PET-OMAD-S (machine-learned potential) predicts that Ge4Te3Se [R3m] has a bulk modulus of 40 GPa.

PET-OMAD-S (machine-learned potential) predicts that CdZnSSe [P3m1] has a bulk modulus of 59 GPa.

PET-OMAD-S+D3(BJ) (machine-learned potential) predicts that monoclinic Zn2SnSiN4 [Pc] has a bulk modulus of 176 GPa.

PET-MAD-S 1.6 (machine-learned potential) predicts that CsKNaScF6 [Pmmm] has a bulk modulus of 41 GPa.

DFT-PBEsol predicts that gamma-CuBr has a bulk modulus of 54 GPa. When CuBr (F-43m) is measured, the bulk modulus is 36.6 GPa (powder, high-pressure neutron diffraction).

MACE-MPA-0 (machine-learned potential) gives rhombohedral ScInAl2O6 [R3] a bulk modulus of 190 GPa.

SevenNet-l3i5+D3(BJ) (machine-learned potential) gives Hf4SeS7 [P3m1] a bulk modulus of 42 GPa.

PET-OMAD-S (machine-learned potential) predicts that trigonal Cu5Au4Zn3 [P321] has a bulk modulus of 150 GPa.

MACE-MPA-0 (machine-learned potential) predicts that trigonal Y3Sc2AlN6 [P3m1] has a bulk modulus of 187 GPa.

DFT-PBE predicts that triclinic Si5C7 [P1] has a bulk modulus of 189 GPa.

PET-OMAD-S (machine-learned potential) gives monoclinic Sc2InGaAl2N6 [C2] a bulk modulus of 213 GPa.

SevenNet-0 (machine-learned potential) predicts that rhombohedral ordered MnSi0.75Ge0.25 [R3] has a bulk modulus of 150 GPa.